Crystal, Symmetry, Case, Method, Computed bandgap [eV], experiment
ZnHgSeTe, "Pmm2, #25", "biaxial ε∥ = +3%, (001) plane", GGA-PBEsol, 0.0, -
Hf2ZrTiO8, "C222, #21", "biaxial ε∥ = +1%, (001) plane", HSE, 4.7, -
BaSrZr2O6, "Amm2, #38", "+1% biaxial strain in (001), no Poisson relaxation", GGA-PBEsol, 3.2, -
GeSi2N4, "Cc, #9", "biaxial ε∥ = -3%, (001) plane", HSE06@PBE, 4.9, -
CaMnPb2, "I4/mmm, #139", fixed SrMnPb2 cell, GGA-PBE, 0.0, -
ScB3N4, "P-6m2, #187", -, DFT-LDA, 0.0, -
TaNb2, "Fmmm, #69", "-2.4% biaxial strain in (001), no Poisson relaxation", LAK, 0.0, -
zinc germanium nitride, "P-6m2, #187", at p = 1 GPa, PBE+D3(BJ), 0.0, "ZnGeN2 (beta-NaFeO2-type orthorhombic, Pna21) at ambient pressure: band gap = 3.4 eV (powder, UV-vis diffuse reflectance)"